With DFT (PBEsol), we obtain for Cd2GaTaBi4 [Pmm2] (remark: without LO-TO splitting) a highest zone-center phonon of 181 cm-1.

As measured, unstrained Ge (diamond, Fd-3m) has a highest zone-centre phonon of 300.7 cm⁻¹ (single crystal, 298 K, Raman scattering). Calculations on 4H-Ge [P63/mmc] (-2% biaxial strain in the (0001) plane) with Tersoff (force field) (remark: without LO-TO splitting) yield a highest zone-center phonon of 348 cm-1.

Calculations on Sr2PbSnO6 [P4/mmm, #123] (pressurized to 4 GPa) with MACE-MPA-0 (machine-learned potential) yield a volume of 14.4 Å³/atom.

With PBE+D3(BJ), we obtain for PtS2 [P-3m1, #164] a shear modulus (Hill average) of 48.66 GPa, a Young's modulus (Hill average) of 115.3 GPa, an elastic constant C11 of 230.1 GPa, an elastic constant C12 of 65.62 GPa, an elastic constant C13 of 31.77 GPa and an elastic constant C33 of 38.24 GPa.

In the lab, Al0.2In0.8P (P63mc) shows a band gap of 1.8 eV (nanostructure, 300 K, broad cathodoluminescence peak assigned to the shell). With DFT (PBE), we obtain for In4AlP5 [Imm2, #44] ((100)-plane biaxial strain: -2.4%, cell clamped out of plane) a calculated band gap of 1.09 eV.

Calculations on SnSiO4 [F-43m, #216] with revPBE yield a volume of 23.2 Å³/atom.

Calculations on α-MoSi2 [I4/mmm, #139] ((110)-plane biaxial strain: +2%, cell clamped out of plane) with DFT (PBE) yield a density of states within about 0.2 eV of the Fermi level of 0.097 states/eV per atom, an energy relative to the unstrained cell of 17.22 meV/atom and a mean in-plane stress, positive in tension of 9.791 GPa.

With DFT (PBE), we obtain for Li4Hg2SiGeO8 [Pm, #6] a calculated band gap of 1.47 eV.

Calculations on spinel ZnCr2S4 with DFT (PBE) yield a largest spin moment on one atom of 2.722 μB.

Calculations on cubic SrZrO3 [Pm-3m, #221] (pressurized to 5 GPa) with r2SCAN meta-GGA yield a calculated band gap of 3.97 eV.

Calculations on Mg3Mn4O7 [Immm] (-1.2% biaxial strain in the (100) plane) with DFT (PBEsol) yield a calculated band gap of 0.00 eV.

In the lab, AlN (F-43m) shows a highest zone-centre phonon of 646 cm⁻¹ (film, infrared spectroscopic ellipsometry). With DFT (PBEsol), we obtain for wurtzite AlN [P63mc] (-1.6% uniaxial strain along [11-20]) (remark: without LO-TO splitting) a highest zone-center phonon of 720 cm-1.

With DFT (PBE), we obtain for a sheet of VSe2 (+1% uniaxial strain along a shortest lattice vector) (remark: not the ground state) a work function of 5.02 eV.

Calculations on Ga2AlN3 [Imm2, #44] with DFT (PBEsol) yield a density of 5.215 g/cm³, a mean distance to the nearest neighbour of 1.909 Å, a lattice constant a of 3.153 Å, a lattice constant b of 9.456 Å, a lattice constant c of 4.452 Å and a mean distance from the Ga site to its 4 nearest neighbours of 1.948 Å.

In the lab, unstrained GeSe (orthorhombic, Pnma) shows a band gap of 1.1 eV (indirect). Calculations on orthorhombic GeSe (biaxial ε∥ = +2%, (100) plane) with DFT-LDA yield a calculated band gap of 0.52 eV.

Calculations on CdMnSe2 [Cm] (-1.6% biaxial strain in the (010) plane) with DFT (PBEsol) yield a magnetic moment of 0.00 μB/atom.

With HSE06@PBE, we obtain for Mg2Zn2TeSe3 [Fmm2, #42] ((001)-plane biaxial strain: +1.5%, cell clamped out of plane) a calculated smallest direct gap of 2.276 eV.

With r²SCAN+D3(BJ), we obtain for CuIn [P3m1, #156] a density of states within about 0.2 eV of the Fermi level of 0.367 states/eV per atom and a mean Fermi velocity of 9.157 10⁵ m/s.

In the lab, Mn5O8 (C2/m) shows an ordered moment of 3.8 μB (for Mn, 9 K, neutron powder diffraction). Calculations on Mn5O8 [C2/m, #12] with r2SCAN meta-GGA yield a largest spin moment on one atom of 4.191 μB.

When Rh (Fm-3m) is measured, the transverse speed of sound is 3.64 km/s and the Debye temperature is 478 K (calorimetric, low-temperature limit). When Rh (fcc, Fm-3m) is measured, the longitudinal speed of sound is 6194 m/s, or 6.194 km/s. With r2SCAN meta-GGA, we obtain for Rh [Fd-3m, #227] (remark: doubtful) a longitudinal speed of sound in a polycrystal of 5.152 km/s, a transverse speed of sound in a polycrystal of 2.306 km/s and an elastic Debye temperature of 314.6 K.

Calculations on W2MoO9 [P4/mmm, #123] with r2SCAN meta-GGA yield a formation energy of -2.19 eV/atom.

Experiment gives unstrained InN (P63mc) a Debye temperature of 660 K (298 K). With DFT-LDA, we obtain for rock-salt InN [Fm-3m, #225] (lattice fixed to that of ScN) a Poisson's ratio (Hill average) of 0.299, a longitudinal speed of sound in a polycrystal of 7.484 km/s, a transverse speed of sound in a polycrystal of 4.007 km/s and an elastic Debye temperature of 601.3 K.

With DFT-LDA, we obtain for Sn3GeTe3Se [R3m] a calculated band gap of 0.00 eV.

Experimentally, unstrained TiO2 (rutile, P42/mnm) has a static permittivity of 104 (ceramic, at microwave frequency). With r2SCAN meta-GGA, we obtain for rutile TiO2 [P42/mnm] (-1% biaxial strain in the (001) plane) a static dielectric constant of 286.9.